First-principles data

Li2MgGeTe4 (space group I-4), +1% biaxial strain in the (001) plane; LDA; volume per atom 30.2 Å³/atom
CsOsF$_{6}$ (caesium hexafluoroosmate(V)) (space group R$\bar{3}$, No. 148), under uniaxial strain of -3% in the [1$\bar{1}$00] direction; r²SCAN; net spin moment 0.38 μB per atom
TiRh$_{3}$In$_{2}$ (space group P4/mmm, No. 123); MACE-MPA-0 (machine-learned potential); volume per atom 16.4 Å³/atom
Al3BP3As (space group Pmm2); MGGAC (remark: doubtful); direction-averaged hole mass m$_{h}$ (harmonic mean) 0.376 mₑ
WSn$_{2}$SSe$_{5}$ (space group P3m1, No. 156); r²SCAN+rVV10; crystallographic density D$_{x}$ 6.564 g/cm3; average nearest-neighbor distance 2.623 Å; lattice parameter along the a axis 3.663 Å; unit-cell edge length c 18.46 Å; mean bond length between the W site and its 6 nearest neighbours 2.591 Å
CoPd$_{3}$Si$_{8}$ (space group Cmmm, No. 65), at the lattice parameters of CoNi$_{3}$Si$_{8}$; SOGGA; density of states within about 0.4 eV of the Fermi energy 0.134 states/eV per atom
manganese aluminium boride MAB phase; r²SCAN; lattice parameter along the a axis 2.868 Å; lattice parameter b 11.04 Å; unit-cell edge length c 2.813 Å; crystallographic density D$_{x}$ 5.908 g/cm3; average nearest-neighbor distance 1.994 Å; shortest B–neighbor distance in the first coordination shell 1.741 Å; vs measured: a = 2.918, b = 11.038, c = 2.893 Å (orthorhombic Fe2AlB2-type MAB phase, single crystal, on the paper's own axes)
Ta3Pd2 (space group I4/mmm), +2% biaxial strain in the (001) plane, other dimensions held; r²SCAN; lowest zone-center optical phonon frequency (negative if imaginary) 92.40 cm-1